First-principles data

When KTaO3 in Pm-3m is calculated with DFT-PBEsol, the enthalpy of formation is -2.7 eV/atom. Experimentally, it has a formation enthalpy of -1408 kJ/mol, or -2.919 eV/atom (perovskite, powder, calorimetry).
We ran DFT-PBEsol on LiAgGa2S4 in I-42m (under biaxial strain of +2.4% in the (001) plane) (remark: doubtful: the differences between the cells may be largely numerical noise or rounding) and found that its average electron effective mass is 0.22 m0.
We ran DFT-PBE on ordered Hg0.5Zn0.5S0.875Se0.125 in P3m1 (uniaxial [0001] strain of -4.5%) and found that its strain energy E_s is 12.90 meV/atom and its axial stress under uniaxial loading (tensile positive) is -3.712 GPa.
We ran PBE+D3(BJ) on TaPtS2Se2 in P-3m1 (under biaxial strain of +0.5% in the (0001) plane) and found that its volume per atom is 20 A^3/atom.
When Ag3Ni in Pm-3m is calculated with DFT-PBEsol (remark: doubtful), the near-Fermi-level density of states (DOS, window half-width ≈ 0.2 eV) is 0.512 states/eV per atom.
When HfSnO4 in Cmmm is calculated with DFT-PBE, the volume per atom is 13 A^3/atom.
We ran DFT-PBEsol on Y2Ni2BiSb in R3m (under biaxial strain of +1.5% in the (0001) plane) and found that its strain energy E_s is 4.895 meV/atom and its direction-averaged in-plane stress σ_ip (positive for tension) is 2.519 GPa.
We ran rev-vdW-DF2 on NbPt2Se6 in P-3m1 (+5.4% shear strain between [1-100] and [0001]) and found that its average distance from each atom to its closest neighbor is 2.556 Å, its distance from platinum to the closest atom in its first coordination shell is 2.509 Å and its longest Pt bond length in the first coordination shell is 2.523 Å.
When GaN (uniaxial [1-100] strain of -2%) is calculated with Stillinger-Weber (force field) (remark: without LO-TO splitting), the maximum zone-center phonon frequency (no LO-TO splitting) is 874 cm-1. In experiments on unstrained GaN (P63mc), the highest zone-centre phonon is 692 cm⁻¹ (300 K, inelastic x-ray scattering).
We ran HSE06@PBE on PbZn3Se2Te2 in Cm and found that its calculated E_g is 1.5 eV.
When GaInAsBi in P3m1 (under biaxial strain of +1% in the (11-20) plane) is calculated with DFT (LDA), the perpendicular strain ε_⊥ along the (11-20) normal is -0.671 %.
When B1 ErS is calculated with DFT-r2SCAN (remark: not the ground state; without LO-TO splitting), the maximum zone-center phonon frequency (no LO-TO splitting) is 264 cm-1.
When ZrTiWSi6 in P2 is calculated with LAK, the volume per atom is 15 A^3/atom.
We ran AM05 on fcc Ir in Fm-3m and found that its calculated E_g is 0.0 eV. When Ir (Fm-3m) is measured, the band gap is 0 eV (fcc, a metal, no gap).
We ran PBE+D3(BJ) on CrVS4 in P2/m (under biaxial strain of +2% in the (001) plane) and found that its longest V bond length in the first coordination shell is 2.352 Å and its perpendicular strain ε_⊥ along the (001) normal is -2.302 %.
When ordered W0.25Mo0.75S2 in Imm2 (sheared by +5.4% between the [100] and [001] axes) is calculated with PBE+D3(BJ), the average distance from each atom to its closest neighbor is 2.381 Å, the distance from molybdenum to the closest atom in its first coordination shell is 2.379 Å and the longest Mo bond length in the first coordination shell is 2.423 Å.
We ran GFN1-xTB (tight binding) on ordered AlP0.75As0.25 in Amm2 and found that its G_Hill is 36.04 GPa, its modulus of elasticity (Hill average) is 92.17 GPa, its Poisson's ratio from the Hill-averaged bulk and shear moduli is 0.279, its Vickers hardness (empirical model) is 5.442 GPa, its longitudinal acoustic velocity (polycrystalline average) is 6.633 km/s and its polycrystalline shear wave velocity is 3.674 km/s.
When LuAgPF in R3m is calculated with PET-MAD-S 1.6 (machine-learned potential), the enthalpy of formation is -1.7 eV/atom.
When BiInGa2O6 in R-3 (R-3 order with 100% unlike pairs) is calculated with HSE06@PBE, the calculated E_g is 2.8 eV.
We ran DFT-PBE on RhNi2 in P-3m1 and found that its volume per atom is 12 A^3/atom.
We ran DFT-PBE on fluorite-type CoSi2 in Fm-3m (+1.2% biaxial strain in the (001) plane) and found that its theoretical density is 4.926 g cm⁻³, its average distance from each atom to its closest neighbor is 2.327 Å, its distance from silicon to the closest atom in its first coordination shell is 2.327 Å, its longest Si bond length in the first coordination shell is 2.327 Å and its perpendicular strain ε_⊥ along the (001) normal is -1.482 %. In the lab, unstrained CoSi2 (cubic, Fm-3m) shows a density of 5 g/cm³.
When K2NiF4-type Sr2ZrO4 (-4.5% biaxial (001) strain at constant perpendicular cell length) is calculated with GLLB-SC (remark: doubtful), the directionally averaged hole effective mass (harmonic mean) is 1.663 m0.
We ran PET-OMAD-S (machine-learned potential) on ordered In0.75Ga0.25As0.5Sb0.5 in P-4m2 (under biaxial strain of +1.5% in the (001) plane) and found that its volume per atom is 30 A^3/atom.
When SnGeSi4O12 in C2 (+2% biaxial (001) strain at constant perpendicular cell length) is calculated with DFT-PBE, the strain energy E_s is 2.428 meV/atom and the direction-averaged in-plane stress σ_ip (positive for tension) is 1.711 GPa.